L12 Pt3In (space group Pm-3m); r2SCAN; volume: 16.2 A^3/atom [measured: volume 15.86 Å³/atom (diffraction)]
calcite-type ScBO₃, under 4.5 GPa pressure; PBEsol; volume strain εV: -2.536 %